Calculated properties

hexagonal Mo₃InTe₃ (space group P6₃/m) / PBEsol / mean atomic volume: 24.3 Å³ per atom
cubic InN / BLYP / mean atomic volume: 17.2 Å³ per atom; vs measured: InN (P63mc): volume = 15.39 Å³/atom (diffraction)
Zn2TeS (space group P-4m2) / rSCAN / mean atomic volume: 23.8 Å³ per atom
hexagonal BN (space group P6̄m2) / rev-vdW-DF2 / mean atomic volume: 8.8 Å³ per atom; vs measured: BN (F-43m): volume = 5.91 Å³/atom (diffraction)
trigonal Ga₄TeSeS₂ (space group P3m1) / PBEsol+D3(BJ) / mean atomic volume: 23.1 Å³ per atom
cubic RhAl₃ (space group Pm3̄m) / SevenNet-l3i5 (machine-learned potential) / mean atomic volume: 14.5 Å³ per atom
tetragonal Y₂Sc₂InN₅ (space group I4mm) / MACE-MPA-0+D3(BJ) (machine-learned potential) / mean atomic volume: 12.9 Å³ per atom
monoclinic Se (space group C2) / PET-OMat-S+D3(BJ) (machine-learned potential) / mean atomic volume: 25.3 Å³ per atom; vs measured: Se (P21/c): volume = 29.81 Å³/atom (299 K, diffraction)